Simulation summary

HgTe (#136) / DFT-LDA / atomic volume 35.1 A^3/atom [measured: HgTe (F-43m): volume = 33.85 Å³/atom (diffraction)]